Simulation summary

LiRhSe2 (No. 164), P = 16 GPa by r2SCAN+rVV10 -> cell volume per atom 15 Å³ per atom
C6H8N2O2 (No. 14) by r2SCAN+D3(BJ)+SOC -> cell volume per atom 8 Å³ per atom; vs measured: volume = 9.13 Å³/atom (100 K, diffraction)
La3BiSe2 (No. 164), P = 0.5 GPa by r2SCAN -> cell volume per atom 31 Å³ per atom
Cs4Rb4ZnHgBi4 (No. 12), P = 1 GPa by r2SCAN -> cell volume per atom 50 Å³ per atom
SrFe2HfO6 (No. 187) by PET-OMat-S (machine-learned potential) -> cell volume per atom 14 Å³ per atom
CoCu3Al6 (No. 156) by SevenNet-0 (machine-learned potential) -> cell volume per atom 15 Å³ per atom
InSeCl (indium selenide chloride) (No. 156) by PET-OMat-S+D3(BJ) (machine-learned potential) -> cell volume per atom 26 Å³ per atom
MoCo2NiSi5 (Cm) by MACE-MPA-0 (machine-learned potential) -> cell volume per atom 14 Å³ per atom
C14H16Ag2N6O8 (No. 2), P = 4 GPa by LDA -> cell volume per atom 8 Å³ per atom; vs measured: C14H16Ag2N6O8 (P-1) at ambient pressure: volume = 9.93 Å³/atom (173 K, diffraction)
GeClF3 (No. 36), P = 3 GPa by MACE-MPA-0+D3(BJ) (machine-learned potential) -> cell volume per atom 17 Å³ per atom
C6H4S4 (No. 14) by rVV10 -> cell volume per atom 14 Å³ per atom; vs measured: volume = 13.96 Å³/atom (150 K, diffraction)
ZnSe (zinc selenide) (No. 217) by r2SCAN -> cell volume per atom 29 Å³ per atom; vs measured: ZnSe (F-43m): volume = 22.76 Å³/atom (diffraction)